Within DFT-r2SCAN, Mg2ZnO3 in P-3m1 (-0.8% uniaxial strain along [1-100]) is found to have a harmonic average of the effective mass of holes over crystal directions of 1.159 m0, a strain energy of 0.577 meV per atom and an applied uniaxial stress (σ > 0 for tension) of -2.321 GPa.

Mo3N4W in P-6m2 was studied in DFT-PBE, where its elastic constant C33 equals 733.0 GPa and its elastic constant C44 equals 216.8 GPa.

AsBInSb in R3m was studied in DFT-PBE, where its volumetric mass density equals 6.194 g cm⁻³, its average nearest-neighbor distance equals 2.317 Å, its unit cell dimension a equals 3.351 Å, its c lattice constant equals 26.66 Å and its mean distance between the boron site and the 4 closest atoms equals 2.116 Å.

C2InTa in P63mc was studied in DFT-PBEsol, where its harmonic average of the effective mass of holes over crystal directions equals 1.343 m0.

PbCdTe2 in R3m was studied in GLLB-SC, where its me* equals 0.23 m0.

Within HSE06@PBE, CdGa2O4 in Cc is found to have a theoretical E_gap of 2.71 eV. Experiment gives CdGa2O4 (Fd-3m) a band gap of 3.5 eV (powder, diffuse reflectance).

GaSSeTl in P-6m2 (-2% uniaxial strain parallel to [1-100]) was studied in PBE+D3(BJ), where its strain energy equals 2.136 meV per atom and its applied uniaxial stress (σ > 0 for tension) equals -1.252 GPa.

Within MACE-MPA-0 (machine-learned potential), Rh3Pb2S2 in R-3m (-2% biaxial strain in the (0001) plane) is found to have a strain energy of 8.983 meV per atom and a half-trace of the in-plane stress tensor (compression negative) of -3.900 GPa.